How well do first-principles methods describe half-Heusler LuPdBi (F-43m)?

### Lattice constant a
| source | value | notes |
|---|---|---|
| PBEsol | 6.557 Å | calculated |
| r2SCAN | 6.615 Å | calculated |
| measured | 6.57 Å | half-Heusler (MgAgAs type), single crystal, X-ray diffraction |
| measured | 6.565 Å | half-Heusler (MgAgAs type), powder X-ray diffraction |
| measured | 6.568 Å | half-Heusler (MgAgAs type), single crystal, 295 K, single-crystal X-ray diffraction |
| measured | 6.566 Å | half-Heusler (MgAgAs type), powder, X-ray diffraction |